Simulation summary

LiO$_{2}$Br (space group #138), +2.4% isotropic strain within the (001) plane
functional: HSE06+D3
volume: 15 Å^3/atom

Ir2NiCuAl2 (space group P4mm), -1.2% uniaxial strain along [110]
functional: PBEsol
volume: 13 Å^3/atom

MgGa2Se4 (space group P-42m)
functional: MS-B86bl
volume: 26 Å^3/atom

WNbGe$_{2}$Si$_{2}$ (space group #12), at 2.5 GPa
functional: PBEsol
volume: 14 Å^3/atom

CdMgSe$_{2}$ (space group #156)
functional: PBEsol
volume: 27 Å^3/atom

Zn$_{2}$Cd$_{2}$MgO$_{5}$ (space group #20)
functional: r²SCAN
volume: 14 Å^3/atom

W2MoS6 (space group P-6m2)
functional: rVV10
volume: 19 Å^3/atom

MoC (space group #216)
functional: HSE06
volume: 12 Å^3/atom

UAuGa (space group P63/mmc)
functional: SevenNet-0 (machine-learned potential)
volume: 20 Å^3/atom

GaMn$_{2}$Ta (space group #225)
functional: r²SCAN+rVV10
volume: 14 Å^3/atom

Ag4AlSnSb2 (space group P-4m2)
functional: rMS-RPBEl
volume: 21 Å^3/atom

Nb$_{4}$TiN$_{5}$ (space group #12), at 3 GPa
functional: PBEsol
volume: 10 Å^3/atom

Hf2Ge (space group I4/mcm)
functional: r²SCAN
volume: 19 Å^3/atom

HfCr2AlC2 (space group P63/mmc)
functional: r²SCAN
volume: 12 Å^3/atom

HgMgCd$_{4}$Se$_{4}$Te$_{2}$ (space group #25), at 3 GPa
functional: MACE-MPA-0 (machine-learned potential)
volume: 30 Å^3/atom

Sc$_{4}$Sr$_{3}$O$_{9}$ (space group #146)
functional: r²SCAN
volume: 14 Å^3/atom

Bi$_{2}$NiO$_{6}$ (space group #58)
functional: PBEsol
volume: 14 Å^3/atom

B19 PdTi (space group #51), +0.5% [001] uniaxial strain
functional: PBEsol
volume: 15 Å^3/atom
measured: unstrained PdTi (Pm-3m): volume 16.08 Å³/atom (diffraction)

GaB3N4 (space group Imm2), at 6 GPa
functional: r²SCAN+D3(BJ)
volume: 9 Å^3/atom

cubic GaMn$_{3}$ (space group #225), at 6 GPa
functional: r²SCAN
volume: 12 Å^3/atom

Mg2BeCd3Te6 (space group P3m1)
functional: r²SCAN
volume: 33 Å^3/atom

NiCoGe$_{2}$Si$_{2}$ (space group #160), +3% isotropic strain within the (0001) plane
functional: PET-OMat-S (machine-learned potential)
volume: 15 Å^3/atom

CH6N4O4 (space group P21/c)
functional: HSE06+D3
volume: 9 Å^3/atom
measured: volume 9.09 Å³/atom (296 K, diffraction)

Ni$_{4}$VSi$_{5}$ (space group #156)
functional: HSE06
volume: 13 Å^3/atom